Simulation summary

MS2 run on tarapacaite (K2CrO4) finished: ΔH_f = -2.02 eV per atom [expt.: formation enthalpy -2.048 eV/atom (orthorhombic, 298 K)]
r2SCAN0 run on Sr2Bi2O5 in Pnma finished: ΔH_f = -2.08 eV per atom
BEEF-vdW run on cubic lanthanum boride (LaB6) in Pm-3m, cubic finished: ΔH_f = -0.56 eV per atom [expt.: formation enthalpy -0.592 eV/atom (cubic hexaboride)]
SCAN run on cubic lead fluoride (PbF2) in Fm-3m, cubic finished: ΔH_f = -2.48 eV per atom [expt.: formation enthalpy -675.99 kJ/mol, or -2.3354 eV/atom (beta, 298.15 K)]
DFT (LDA) run on A15 Nb3Al in Pm-3n, cubic finished: ΔH_f = -0.18 eV per atom [expt.: formation enthalpy -77 kJ/mol (powder, 298 K, Knudsen effusion vapour pressure)]
DFT-r2SCAN run on rock-salt ThN in Fm-3m finished: ΔH_f = -1.73 eV per atom [expt.: formation enthalpy -391.2 kJ/mol (298.15 K, National Bureau of Standards selected value)]
r2SCAN0 run on orthorhombic praseodymium lutetium selenide (PrLuSe3) in Cmcm, orthorhombic finished: ΔH_f = -2.33 eV per atom
revPBE run on wurtzite BeO in P6_3mc, hexagonal finished: ΔH_f = -2.59 eV per atom [expt.: formation enthalpy -145.7 kcal/mol (bromellite)]
HSE06+D3 run on Heusler Co2TiSn finished: ΔH_f = -0.54 eV per atom [expt.: formation enthalpy -0.398 eV/atom (powder, 298 K, high-temperature direct synthesis calorimetry)]
vdW-DF-cx run on cubic chromium carbide (Cr23C6) in Fm-3m, cubic finished: ΔH_f = -0.14 eV per atom [expt.: formation enthalpy -328.44 kJ/mol (298 K)]
vdW-DF3-opt2 run on cubic uranium oxide (UO) in Fm-3m, cubic finished: ΔH_f = -2.43 eV per atom
DFT-r2SCAN run on B2 LaAg finished: ΔH_f = -0.26 eV per atom
DFT (LDA) run on CsCl-type TmCd in Pm-3m, cubic finished: ΔH_f = -0.35 eV per atom
r2SCAN+rVV10 run on β-K2SO4-type Tl2SeO4 finished: ΔH_f = -0.93 eV per atom [expt.: formation enthalpy -151 kcal/mol (298 K)]
B3LYP run on monoclinic KEuSiS4 in P2_1, monoclinic finished: ΔH_f = -1.42 eV per atom
vdW-DF-cx run on Na2Ti2As2O in I4/mmm finished: ΔH_f = -1.30 eV per atom
r2SCANh run on monoclinic CeMoO4Cl in Pc, monoclinic finished: ΔH_f = -2.77 eV per atom
MS2 run on InSb2Se4Br in C2/m finished: ΔH_f = -0.41 eV per atom
r2SCANh run on monoclinic PbCrO4 finished: ΔH_f = -1.64 eV per atom [expt.: formation enthalpy -225.2 kcal/mol (single crystal, 298 K)]
HSE06+D3 run on D019 LaAl3 finished: ΔH_f = -0.51 eV per atom [expt.: formation enthalpy -176 kJ/mol (powder, direct calorimetry)]
DFT (LDA) run on o-SiP finished: ΔH_f = -0.14 eV per atom [expt.: formation enthalpy -15 kcal/mol]
DFT-HSE06 run on Heusler Ni2NbAl finished: ΔH_f = -0.46 eV per atom
revPBE+D3 run on rutile GeO2 in P42/mnm finished: ΔH_f = -1.61 eV per atom [expt.: formation enthalpy -580 kJ/mol (α, tetragonal)]
r2SCAN0 run on cubic Laves phase TaCo2 finished: ΔH_f = -0.08 eV per atom